Computed values

When Zn₆Te₅S (P31m) is calculated with MACE-MPA-0 (machine-learned potential), the K0 is 47 GPa. When WCo2Al (P4/mmm) is calculated with PBE, the K0 is 228 GPa. When ordered Sr₀.₅Ca₀.₅CoO₂ (I4/mmm) is calculated with SevenNet-0 (machine-learned potential), the K0 is 92 GPa. When zinc blende gallium(III) antimonide (F4̄3m) is calculated with PBE, the K0 is 45 GPa. Experimentally, it has a bulk modulus of 56.5 GPa. When Zr₂CN (P4/mmm) is calculated with PBE, the K0 is 238 GPa. We ran LDA on titanium disulphide (P3̄m1) and found that its K0 is 56 GPa. Experiment gives TiS2 (P-3m1) a bulk modulus of 45.9 GPa (by x-ray diffraction under pressure). We ran PBE+D3(BJ) on ordered SnBr₀.₅I₁.₅ (P3m1) and found that its K0 is 14 GPa. We ran LDA on β-trisilicon tetranitride (initially P63/m) and found that its K0 is 246 GPa. Experiment gives it a bulk modulus of 234 GPa (β, ceramic, hot-pressed, textured). When PtPdSi (F4̄3m) is calculated with PET-OMat-S (machine-learned potential), the K0 is 173 GPa. When Ti₂AlCu (P4/mmm) is calculated with PET-OMat-S (machine-learned potential), the K0 is 115 GPa. We ran PBE on Ru2P (Fm-3m) and found that its K0 is 243 GPa. We ran PBE on Cd2Zn2S3Se (P3m1) and found that its K0 is 56 GPa. When MgNiTi₄O₈ (F4̄3m) is calculated with PET-OMat-S (machine-learned potential), the K0 is 153 GPa. When TaZr₂P₃ (I4/mmm) is calculated with PET-OMat-S (machine-learned potential), the K0 is 148 GPa. We ran PBE on CsCl-type YZn and found that its K0 is 60 GPa. In experiments on it, the bulk modulus is 64.2 GPa (single crystal, from single-crystal elastic constants). We ran PET-MAD-S 1.6 (machine-learned potential) on In₄Ga₂Sb₃As₃ (Cm) and found that its K0 is 50 GPa. We ran MACE-MPA-0 (machine-learned potential) on Hf3Zr2O10 (I4/mmm) and found that its K0 is 240 GPa. We ran GFN1-xTB (tight binding) on ordered Si₀.₅Ge₀.₅ (Pmma) and found that its K0 is 77 GPa. We ran MACE-MPA-0 (machine-learned potential) on Zr₄VCr₂N₇ (C2/m) and found that its K0 is 212 GPa. We ran PET-OMat-S (machine-learned potential) on titanium orthosilicate (F4̄3m) (lattice parameters set to ZrSiO₄ values) and found that its K0 is 63 GPa. We ran PBEsol on zirconium monoarsenide (Fm3̄m) and found that its K0 is 130 GPa. We ran PET-OMat-S (machine-learned potential) on Ni₃RhAl₄ (Im3̄m) and found that its K0 is 164 GPa. When trigonal tellurium is calculated with PBEsol, the K0 is 38 GPa. In experiments on it, the bulk modulus is 23 GPa (298 K). When α-elemental tantalum is calculated with WC, the K0 is 206 GPa. As measured, it has a bulk modulus of 200 GPa (bcc). When ZrSn₄S₈Se₂ (P3m1) is calculated with PET-MAD-S 1.6+D3(BJ) (machine-learned potential), the K0 is 39 GPa. When ordered In₀.₄Ga₀.₆N (R3m) is calculated with GFN1-xTB (tight binding), the K0 is 90 GPa. When PtNi₃GeSi₃ (Pm) is calculated with PET-OMat-S (machine-learned potential), the K0 is 157 GPa. We ran SevenNet-l3i5 (machine-learned potential) on Te2MoO9 (Cmmm) and found that its K0 is 133 GPa. When ordered Ba₀.₅Sr₀.₅ZrO₃ (P4/mmm) is calculated with PBEsol, the K0 is 163 GPa. When δ-AuSn (P63/mmc) is calculated with PBE+D3(BJ), the K0 is 84 GPa. We ran PBE+D3 on beta-LiPb (Pm3̄m) and found that its K0 is 37 GPa. When fcc iridium is calculated with PBE, the K0 is 349 GPa. Measurements on Ir (Fm-3m) find a bulk modulus of 357 GPa.